Within CHGNet 0.3.0 (machine-learned potential), Ti2AlN MAX phase is found to have a lowest zone-center optical phonon frequency (negative if imaginary) of 42.01 1/cm.
Within r2SCAN meta-GGA, Mg2Pb2SnS5 (space group R3m) (at 1 GPa) (remark: without LO-TO splitting) is found to have a highest Γ-point phonon frequency of 330 1/cm.
Within AM05, monoclinic Sc-Co-In-Ga compound Sc3Co6In2Ga (space group C2/m, #12) (remark: doubtful: it includes the strain energy of another functional's geometry) is found to have a formation enthalpy of -0.28 eV/atom.
BaSrScAsO6 (space group F-43m) was studied in MACE-MPA-0 (machine-learned potential), where its speed of sound (longitudinal, polycrystalline) equals 6.998 km/s, its polycrystalline shear wave velocity equals 4.135 km/s and its elastic-constant Debye temperature T_D equals 583.0 K.
trigonal CGe2Si5 (space group P3m1, #156) was studied in MS1, where its average DOS within approximately ±0.2 eV of the Fermi level equals 0.048 states/eV per atom.
Within DD-RSH-CAM, tetragonal Ga2SiS (space group I-42d, #122) is found to have a theoretical lowest direct bandgap of 2.240 eV.
Within r2SCAN meta-GGA, monoclinic Cs2HgPbS4 (cesium mercury lead sulfide) (space group C2, #5) is found to have a mean bond length between the Pb site and its 4 nearest neighbours of 2.524 angstrom.
monoclinic AgAuS2 (silver gold sulfide) (space group C2/m, #12) was studied in vdW-DF (remark: doubtful: it relaxed to a cell whose proportions differ from the given one's by over 8%; without LO-TO splitting), where its highest Γ-point phonon frequency equals 288 1/cm.
rhombohedral perovskite LaAlO3 (uniaxial strain ε = -1% along [11-20]) was studied in r2SCAN meta-GGA, where its energy difference ΔE with respect to the unstrained lattice equals 0.824 meV/atom and its uniaxial stress (tension positive) equals -2.598 GPa.
Within WC, tetragonal BaLaZr2O5 (barium lanthanum zirconium oxide) (space group P4/mmm, #123) (with the lattice vectors of BaLaTi2O5) is found to have a theoretical electronic band gap of 0.00 eV.
Within PBEsol+SOC, V3CrRu4 (space group Im-3m) is found to have an average DOS within approximately ±0.2 eV of the Fermi level of 1.177 states/eV per atom, a maximum local spin moment of 2.364 μB and a maximum on-site orbital magnetic moment (absolute value) of 0.005 μB.
Within PBEsol on HSE06 bands + SOC, TeO3 (space group R-3c) (+0.8% uniaxial strain along [0001]) is found to have an isotropic average of the electron mobility at T = 300 K of 103.0 cm² V⁻¹ s⁻¹, an electron mobility along the stress direction at 300 K of 123.8 cm² V⁻¹ s⁻¹ and an average μ_e perpendicular to the stress direction at T = 300 K of 92.62 cm² V⁻¹ s⁻¹.
InTe (space group Fm-3m) was studied in PET-OMAD-S (machine-learned potential), where its mean atomic volume equals 29.0 Å3/atom. Experiment gives it a volume of 29.22 Å³/atom (diffraction).
orthorhombic Y2CoGe (yttrium cobalt germanide) (space group Amm2, #38) was studied in DFT (PBEsol), where its lowest zone-center optical phonon frequency (negative if imaginary) equals 104.0 1/cm.
Within BLYP, cubic Zr-Fe-Rh-Ga compound ZrFeRhGa (space group F-43m, #216) (ε_biax = +1.5% in the (001) plane, all other strains zero) is found to have an average DOS within approximately ±0.2 eV of the Fermi level of 0.231 states/eV per atom, an average v_F of 2.457 10⁵ m/s, an energy difference ΔE with respect to the unstrained lattice of 7.059 meV/atom and an average in-plane normal stress (+ tensile, − compressive) of 4.994 GPa.
Within DFT (PBEsol), tetragonal Ga2NAs (space group P-4m2, #115) (with the lattice vectors of Ga2NP) is found to have a theoretical electronic band gap of 0.00 eV.